columbite-type SnO₂ was studied in GGA-PBE (remark: doubtful), where its volume equals 12 Å³ per atom. As measured, SnO2 (P42/mnm) has a volume of 11.92 Å³/atom (diffraction).
Ba2ZnBi2 (space group Ibam) (-1.5% biaxial strain in the (010) plane) was studied in MACE-MPA-0 (machine-learned potential), where its volume equals 38 Å³ per atom. Experimentally, unstrained Ba2ZnBi2 (Ibam) has a volume of 36.96 Å³/atom (200 K, diffraction).